Simulation summary

PBE gives YTe (Cmcm) an energy of formation of -1.3 eV per atom.

PBE predicts that Ti2ZnB2 (P-6m2, No. 187) has a net moment of 0.0 μB per atom.

r2SCAN predicts that CsLi2AsS4 (I-42m, No. 121) has an energy of formation of -1.0 eV per atom.

r2SCAN gives V6PtAu (Pm-3) a bulk modulus of 183 GPa.

In experiments on La2CoMnO6 (P21/c), the saturation moment per atom is 0.568 μB (powder, 5 K, vibrating-sample magnetometry at 5 T). PBE gives lanthanum cobalt manganite (C2/m, No. 12) a net moment of 0.6 μB per atom.

r2SCAN gives W2NiC2 (I4/mmm, No. 139) (spin-paired calculation) a theoretical band gap of 0.0 eV.

r2SCAN gives antiperovskite Mn3RhN a density of 7.73 g/cm³, an energy above competing phases of -28 meV/atom, a cohesive energy of 4.50 eV/atom and a states at Fermi level of 0.39 per eV per atom.

r2SCAN+U+rVV10 gives MnClF2 (I4/mcm, No. 140) a net moment of 1.0 μB per atom.

r2SCAN+rVV10 predicts that Cs2TaOF5 (I4mm) has an energy of formation of -3.4 eV per atom.

a learned potential, on a structure that the potential relaxed and DFT didn't predicts that sodium barium orthovanadate (P1, No. 1) has a volume by a learned potential, on a structure that it relaxed and DFT didn't of 15.27 Å³ per atom, a formation energy by a learned potential, on a structure that it relaxed and DFT didn't of -2.766 eV per atom and an energy above rivals by a learned potential, on a structure that it relaxed and DFT didn't of 34 meV per atom.

r2SCAN+rVV10 predicts that Mn(NH3)H2 (C2/m, No. 12) has a theoretical least direct gap of 1.51 eV.

r2SCAN gives Er2RhPdH (P4/mmm, No. 123) an energy of formation of -0.9 eV per atom.